Simulation summary

With DFT-PBEsol, we obtain for Zn₇SSe₆ (Imm2) a formation enthalpy of -0.68 eV atom⁻¹. Calculations on Ag₂CuSn (Pmm2) (+1% biaxial strain in the (010) plane) with PET-OMAD-S (machine-learned potential) yield a volume per atom of 16.9 Å3/atom. Calculations on Si₄C₃Ge (Pm) with DFT-PBEsol yield a DOS near EF (about ±0.2 eV) of 0.130 states/eV per atom. Calculations on orthorhombic zinc monoantimonide (Pbca) (+2% uniaxial strain along [100]) with DFT (r2SCAN) yield a volume per atom of 24.7 Å3/atom. In the lab, unstrained ZnSb (Pbca) shows a volume of 24.41 Å³/atom (diffraction). Calculations on GeSe₂ (germanium(IV) selenide) (Ibam) (on the lattice of SiSe2) with r²SCAN+rVV10 yield a calculated energy band gap of 1.00 eV. As measured, unstrained GeSe2 (amorphous) has an optical gap of 2.2 eV (optical absorption). Calculations on bcc molybdenum with r²SCAN+rVV10 yield a volume per atom of 15.6 Å3/atom. Measurements on Mo (Im-3m) find a volume of 15.58 Å³/atom (diffraction). With DFT-PBEsol, we obtain for Cd₃SeTe₂ (I4̄m2) (+1.6% biaxial strain in the (001) plane, other dimensions held) an E(ε) − E(0) of 4.114 meV atom⁻¹ and an avg. in-plane stress (+ = tension) of 1.430 GPa. Calculations on NbTiN (Pmn21) with DFT-PBEsol yield a DOS near EF (about ±0.2 eV) of 0.403 states/eV per atom. Calculations on a sheet of MoS2 with DFT (r2SCAN) yield a DOS near EF (about ±0.2 eV) of 0.401 states/eV per atom. With WC, we obtain for CoNiAl (P3m1) (-2.25% biaxial strain in the (10-10) plane) a DOS near EF (about ±0.2 eV) of 1.059 states/eV per atom, an avg. Fermi velocity vF of 2.195 10⁵ m/s, a spin polarization around the Fermi energy of -32.31 % and a maximum site-projected spin moment of 0.824 μB. Calculations on Zn₄S₃Se (P3m1) (+1% biaxial strain in the (0001) plane) with DFT-PBEsol yield an a-axis lattice constant of 3.873 Å, a lattice parameter c of 12.49 Å, a density of 4.468 g/cc, an average nearest-neighbour interatomic distance of 2.340 Å, a minimum distance from Zn to its nearest neighbors of 2.321 Å and a maximum distance from Zn to its first-shell neighbors of 2.442 Å. With PET-OMAD-S (machine-learned potential), we obtain for Ag₂Cd (I4/mmm) (+0.75% biaxial strain in the (001) plane) a frequency of the lowest Γ-point optical mode (negative values denote imaginary frequencies) of 124.5 cm-1. With PBE+D3(BJ), we obtain for Ge4S7Se (P3m1) (+2% biaxial strain in the (0001) plane) a lattice strain perpendicular to the (0001) planes of -2.098 %. With DFT-PBE, we obtain for Al4Ga3As7 (R3m) (+1.5% shear strain between [1-100] and [0001]) a conduction-band effective mass of 0.06 m₀. Calculations on Al₃PAs₂ (C222₁) with SCAN (remark: doubtful: it includes the strain energy of another functional's geometry) yield an E − E(I4̄m2 ordering) of -1.851 meV atom⁻¹. With PET-OMat-S (machine-learned potential), we obtain for YScAuGa (F4̄3m) a K0 of 79 GPa.